Calculated properties

PBE+D3 predicts that Ba4Ru3O10 [Cmce, orthorhombic] has a mean atomic volume of 14.7 Å^3/atom.

PBE+U predicts that delafossite CuFeO2 [R-3m] has a spin magnetic moment μS on the iron atom of 3.89 μB. As measured, CuFeO2 (R-3m) has an ordered moment of 4.4 μB (delafosite, for Fe).

MS2 predicts that Cs2SnP2Se6 [P21/c] has a lattice constant a of 10.387 Å, a cell length b of 13.258 Å, a cell length c of 11.091 Å and a lattice parameter β of 94.77 deg.

HSE predicts that rutile MnF2 [P42/mnm] has an elastic modulus C33 of 167 GPa, an elastic modulus C44 of 29.8 GPa and an elastic modulus C66 of 69.9 GPa. Experimentally, it has a C33 of 165.3 GPa (295 K, average of earlier room-temperature measurements), a C44 of 30.9 GPa (295 K, average of earlier room-temperature measurements) and a C66 of 69.4 GPa (rutile, single crystal, resonance frequency).

r²SCAN gives LiGaSe2 [Pna21] a lattice constant a of 6.883 Å, a cell length b of 8.274 Å and a cell length c of 6.594 Å. Measurements on LiGaSe2 (Pna21) find a = 6.832, b = 8.237, c = 6.535 Å (diffraction, on the paper's own axes).

HSEsol gives cubic BaF2 a calculated direct band gap of 8.96 eV. Experiment gives BaF2 (Fm-3m) a smallest direct gap of 11.0 eV (fluorite, single crystal, Γ15-Γ1 interband transition, above exciton peak, reflection spectra).

AM05 gives chalcopyrite AgFeSe2 [I-42d] (remark: in its own antiferromagnetic order) a magnetic moment per atom of 0.00 μB/atom.

HSE predicts that Cd4P2I3 [Pbca] (on the r2SCAN+rVV10 structure) has a calculated VBM–CBM gap of 2.37 eV.

revPBE+D3 predicts that K2PdSe10 [Pbam, orthorhombic] has an enthalpy of formation of -0.35 eV per atom.

HSEsol gives TbVO4 [I41/amd] a shear modulus (isotropic average) of 54.9 GPa, an E (polycrystalline average) of 147 GPa, an isotropic Poisson's ratio of 0.336, an elastic modulus C11 of 270 GPa, an elastic modulus C12 of 50.5 GPa and an elastic modulus C13 of 93.1 GPa. As measured, it has a C11 of 240 GPa and a C12 of 55 GPa.

HSE predicts that La4Ni3O10 [Cmce] has a spin magnetic moment μS on the nickel atom of 1.47 μB.

r²SCAN0 predicts that ZrCl4 [P2/c] has a calculated VBM–CBM gap of 6.05 eV.

PET-MAD (a learned potential that was trained on r²SCAN), at its own relaxed structure and not DFT's predicts that delta-YH2 [Fm-3m, cubic] has a mean atomic volume of 11.8 Å^3/atom. In experiments on it, the volume is 11.71 Å³/atom (diffraction).

r²SCAN+rVV10 predicts that alpha-MnMoO4 has an energy of cohesion of 5.63 eV per atom.

PBE+U gives beta-K2CrO4 an enthalpy of formation of -2.10 eV per atom. Experimentally, it has a formation enthalpy of -1383 kJ/mol (orthorhombic, 298 K).

AM05 predicts that RbPb2Cl5 [P21/c, monoclinic] has a mean atomic volume of 29.1 Å^3/atom.

r²SCAN+rVV10 predicts that inverse spinel CuFe2O4 [Imma] has an enthalpy of formation of -1.44 eV per atom. In experiments on CuFe2O4 (phase not stated), the formation enthalpy is -230.69 kcal/mol (single crystal, 298 K).

HISS predicts that PbBiO2Cl [Cmcm, orthorhombic] (single point on the r2SCAN geometry) has a calculated VBM–CBM gap of 3.55 eV. Experiment gives PbBiO2Cl (Cmcm) an optical gap of 2.45 eV (at an unstated temperature, by diffuse reflectance, on a powder).

SCAN predicts that spinel ZnCr2O4 has a calculated VBM–CBM gap of 3.03 eV.

optB86b-vdW gives KCu4AsS4 [P21, monoclinic] a calculated direct band gap of 1.22 eV.

LAK gives alpha-YAl3 a mean atomic volume of 19.9 Å^3/atom.

GGA-PBEsol predicts that AuGa2 [Fm-3m] has a shear modulus (isotropic average) of 18.9 GPa, an E (polycrystalline average) of 53.0 GPa, an isotropic Poisson's ratio of 0.399, an elastic modulus C11 of 103 GPa, an elastic modulus C12 of 79.1 GPa and an elastic modulus C13 of 79.1 GPa.

BLYP gives K3GdF6 [P21/c, monoclinic] (remark: the highest polar mode's) a TO phonon wavenumber at the Brillouin zone centre of 351 1/cm.

r²SCANh gives low-temperature GeS2 [Fdd2, orthorhombic] an enthalpy of formation of -0.41 eV per atom. Measurements on GeS2 (phase not stated) find a formation enthalpy of -125.4 kJ/mol, or -0.4332 eV/atom (298 K).

PET-MAD (a learned potential that was trained on r²SCAN), at its own relaxed structure and not DFT's predicts that HgCl2 [Pnma, orthorhombic] has an enthalpy of formation of -0.80 eV per atom. In the lab, it shows a formation enthalpy of -225.9 kJ/mol, or -0.7804 eV/atom (298 K).

r²SCAN+D3 gives TlGaTe2 [I4/mcm] a lattice constant a of 8.482 Å and a cell length c of 6.838 Å. Experimentally, it has a = 8.429 Å.

GGA-PBEsol predicts that K2Si2O5 [Cc, monoclinic] has a calculated direct band gap of 4.43 eV.

HSE predicts that RbCuZrS3 [Cmcm, orthorhombic] has a calculated direct band gap of 1.54 eV. In experiments on RbCuZrS3 (Cmcm), the band gap is 1.44 eV (diffuse reflectance).

MS2 gives cubic BaSnO3 [Pm-3m, cubic] a bulk modulus B of 144 GPa. Measurements on it find a bulk modulus of 145.8 GPa (polycrystal, 95% dense, ultrasonic pulse-echo).

GGA-PBE gives pyrite-type RhSe2 a spin magnetic moment μS on the rhodium atom of 0.00 μB.

MS2 gives BaCuSeF [P4/nmm, tetragonal] a mean atomic volume of 20.1 Å^3/atom.

r²SCAN+D4 gives La3CuO2S3 [Pnma, orthorhombic] a lattice constant a of 14.029 Å, a cell length b of 3.926 Å and a cell length c of 12.501 Å. Experimentally, it has a = 14.032, b = 3.934, c = 12.521 Å (diffraction, on the paper's own axes).